When C20H10I8O4 (space group P-1) is calculated with r2SCAN+D3(BJ) (remark: doubtful: it includes the strain energy of another functional's geometry), the E_form is -0.1 eV atom⁻¹.
When KRhF6 (space group R-3) (+2% biaxial strain in the (10-10) plane, other dimensions held) is calculated with r2SCAN, the magnetization M is 0.2 μ_B/atom.
We ran r2SCAN on SnIn2F6 (space group C2/m) and found that its volume is 18 Å³ per atom.
We ran HSE06 on Ag2KPCl6 (space group R3) and found that its computed E_g (direct) is 3.927 eV.
When Zr6CN4O (space group C2) is calculated with HSE06, the volume is 12 Å³ per atom.
In experiments on PdS2 (Pbca), the band gap is 0.7 eV. When 1T-PdS2 (space group P-3m1) is calculated with M06-SX, the computed bandgap energy is 0.0 eV.
We ran r2SCAN on HgZn2Se3 (space group P1) and found that its E_form is -0.5 eV atom⁻¹.
We ran r2SCAN+D3(BJ) on C2H12F6N2Si (space group C2/c) (at 3 GPa) and found that its lowest zone-centre optic mode frequency (negative when imaginary) is 41.09 cm^-1.
When Al5RhCo2Ir2 (space group C2/m) is calculated with PBEsol, the D_calc is 9.713 g/cm3, the average nearest-neighbor distance ⟨d_NN⟩ is 2.503 Å, the cell length a is 12.45 Å, the unit cell dimension b is 4.148 Å, the length of lattice vector c is 5.097 Å and the lattice parameter β (conventional cell) is 106.0 °.
When orthorhombic Cr2B is calculated with PBEsol+DMFT, the largest long-lived d-shell local moment in the paramagnetic state is 0.214 μ_B, the largest instantaneous d-shell magnetic moment is 1.916 μ_B and the quasiparticle mass enhancement 1/Z is 1.250.
We ran PET-OMat-S (machine-learned potential) on HgCd3S2Se2 (space group R3m) and found that its volume is 28 Å³ per atom.
When Pd3V2 (space group I4/mmm) is calculated with MEAM (force field), the bulk modulus K is 215 GPa.
We ran PBEsol on PtNb2Zr (space group Ama2) (at 1.5 GPa) and found that its DOS near E_F (about ±0.2 eV) is 0.673 states/eV per atom.
When Ga2SrBaF10 (space group Imm2) is calculated with r2SCAN, the CBM effective mass is 0.58 m_0.
When LaNiGaSi (space group Cmcm) is calculated with MACE-MPA-0 (machine-learned potential), the shear modulus (VRH average) is 36.64 GPa, the Hill Young's modulus E_H is 95.07 GPa, the isotropic Poisson ratio (VRH) is 0.297, the polycrystalline longitudinal elastic wave velocity v_l is 4.452 km/s, the transverse wave speed c_T in a polycrystalline solid is 2.391 km/s and the Debye temperature derived from elastic moduli is 297.2 K.
When ε-TaN (space group P-62m) (+1% uniaxial strain along [1-100]) is calculated with MACE-MPA-0 (machine-learned potential), the ΔE vs. the undeformed cell is 0.826 meV per atom and the uniaxial stress (+ tensile, − compressive) is 2.424 GPa.
We ran WC on ScAlO3 (space group P21/m) (remark: doubtful: it includes the strain energy of another functional's geometry) and found that its E_form is -3.3 eV atom⁻¹.
When NbTaTi2O8 (space group C222) is calculated with LDA, the DOS near E_F (about ±0.4 eV) is 0.711 states/eV per atom, the electron spin polarization in an energy window around E_F is 35.32 % and the largest atomic spin magnetic moment is 0.365 μ_B.
When InAsS2 (space group R-3m) is calculated with HSE06 (remark: doubtful: it includes the strain energy of another functional's geometry), the E_form is -0.1 eV atom⁻¹.
We ran r2SCAN+D3(BJ) on C6H8N2O2 (space group P2_1/c) (at 4.5 GPa) and found that its longest C bond length in the first coordination shell is 1.468 Å and its volume change is -15.58 %.
When W3TaS6Se2 (space group P3m1) is calculated with rVV10, the bulk modulus K is 57 GPa.
When Nb3B2 (space group P4/mbm) is calculated with RPA@r2SCAN, the E_form is -0.7 eV atom⁻¹.
We ran G0W0+BSE on tetragonal BiOBr (-4.5% biaxial strain in the (001) plane, other dimensions held) and found that its median of the optical transition energies is 5.810 eV.
When C4H12Br4FeAs (space group F-43m) is calculated with r2SCAN+rVV10, the computed bandgap energy is 1.9 eV.